Within HSE06, Cu2SiSe3 [Cmc21] is found to have a theoretical band gap of 1.78 eV. Al5NiPtBa [No. 44] was studied in WC, where its theoretical band gap equals 0.00 eV. AgPd4O8 (110) [No. 12] (5.2 Å thick) was studied in r2SCAN+rVV10, where its theoretical band gap equals 0.00 eV. Within r2SCAN, TaSr3N3 [No. 63] is found to have a theoretical band gap of 1.27 eV. BiFr3 (110) [No. 225] (9.9 Å thick) was studied in r2SCAN, where its theoretical band gap equals 0.00 eV. Within r2SCAN, the (001) surface of InGa2AlO6 [C2/c] (7.8 Å film) is found to have a theoretical band gap of 1.87 eV. Within vdW-DF3-opt1, ZnIr3Ru2 (101) [No. 123] (13.1 Å thick) is found to have a theoretical band gap of 0.00 eV. Zn3Y2 [No. 63] was studied in HSE06, where its theoretical band gap equals 0.00 eV. A (100)-oriented film of SnAg2 (approximately 7 Å thick, with In on the outermost Sn sites) was studied in HSE06, where its theoretical band gap equals 0.00 eV. Within PBEsol, Al2GaAsSb2 (010) [No. 8] (8.5 Å thick) is found to have a theoretical band gap of 0.72 eV. Within PBEsol, ZnTaTiC (11-20) [No. 160] (9.2 Å thick) is found to have a theoretical band gap of 0.00 eV. Within PBEsol, VLiRb2S4 (010) [No. 70] (16.3 Å thick) is found to have a theoretical band gap of 1.02 eV. Ni4Sr4Sb3AsN2 [No. 1] was studied in WC, where its theoretical band gap equals 0.00 eV. Sn3SiSe5O3 [No. 5] was studied in r2SCAN, where its theoretical band gap equals 0.00 eV. Cu3Sr2BaAs3 [No. 155] was studied in r2SCAN, where its theoretical band gap equals 0.00 eV. In the lab, CdP2 (P43212) shows a band gap of 2.02 eV (single crystal, 293 K). orthorhombic cadmium diphosphide was studied in PBEsol, where its theoretical band gap equals 1.35 eV. MoMnP2 [No. 194] was studied in HSE06, where its theoretical band gap equals 0.00 eV. Y5Sc4In4 [I4/m] was studied in PBEsol, where its theoretical band gap equals 0.00 eV. AlMnSi (100) [No. 129] (9.5 Å thick) was studied in PBEsol+DMFT, where its theoretical band gap equals 0.00 eV. Within HSE06, the (010) surface of Tl2HfSe3 [P21/m] (7.9 Å film) is found to have a theoretical band gap of 2.66 eV. Within r2SCAN0, CdZnMg2S4 [No. 8] is found to have a theoretical band gap of 4.42 eV. Cr2Ga2Se3S3 [Cm] was studied in r2SCAN, where its theoretical band gap equals 0.88 eV. Li8SO3 [No. 221] was studied in GW (G0W0 from PBE), where its theoretical band gap equals 5.30 eV. HfZr5S2Se10 [P1] was studied in B3LYP, where its theoretical band gap equals 1.53 eV.